First-principles data

- ordered Ba₀.₅Sr₀.₅TiO₃ (Pm, No. 6), point defect N_{O} (site 4 of 4), site fraction 1/18: DFT-PBEsol largest spin moment on one atom 0.561 μB
- Mg₃NH₃ (Pm3̄m, No. 221), point defect V_{N}[0], simulation box of 56 atoms: r2SCAN+D3(BJ) largest spin moment on one atom 0.024 μB
- ε-FeSi (P213), (001) surface, 4.4 Å film: DFT-PBEsol largest spin moment on one atom 1.855 μB
- ordered AlP₀.₅Sb₀.₅ (R3m, No. 160), point defect V_{P}[0], simulation box of 28 atoms: hybrid DFT (HSE06) largest spin moment on one atom 0.101 μB
- V2O5 (Pnma), neutral V vacancy (5-fold site), 28-atom cell: DFT-PBE (remark: doubtful) largest spin moment on one atom 0.921 μB
- PtCoCu₆ (P4/mmm, No. 123): DFT-PBE largest spin moment on one atom 1.535 μB
- CeAsS (P4/nmm, No. 129): DFT-PBE largest spin moment on one atom 0.587 μB
- ilmenite-type MgMnO₃: revTPSS largest spin moment on one atom 2.724 μB; vs experiment: ordered moment = 2.527 μB (for Mn, 3 K, powder neutron diffraction)
- calcite-type aluminium orthoborate (R3̄c, No. 167), point defect Sn_{Al}, site fraction 1/8: DFT (r2SCAN) (remark: doubtful) largest spin moment on one atom 0.216 μB
- ordered CrBr₀.₅Cl₂.₅, free-standing 2D crystal: PBE+rVV10L+U largest spin moment on one atom 2.996 μB
- MnS (R-3m): optB88-vdW largest spin moment on one atom 4.271 μB; vs experiment: MnS (α, Fm-3m): ordered moment = 5 μB (for Mn, low temperature, neutron diffraction)
- FeAlGaF₉ (P3m1, No. 156): PBE+U largest spin moment on one atom 4.371 μB
- Rb₄MoSe₄ (P4̄3m, No. 215): HSE06@PBE largest spin moment on one atom 1.404 μB
- ZrSiC₂ (P3m1, No. 156), point defect V_{C}[0] (next to 4 Zr), simulation box of 32 atoms: SCAN largest spin moment on one atom 0.227 μB
- Ag₃Cr₃Se₂STe₃ (Cm, No. 8): rSCAN largest spin moment on one atom 3.107 μB
- beta-Li3PO4 (Pmn21), Mn substituting for Li (site 1 of 2), 16.7% Mn: DFT-PBEsol (remark: doubtful: the cells may differ in a second way, such as a distortion that only some of them made, so their differences needn't come from the stated change) largest spin moment on one atom 3.793 μB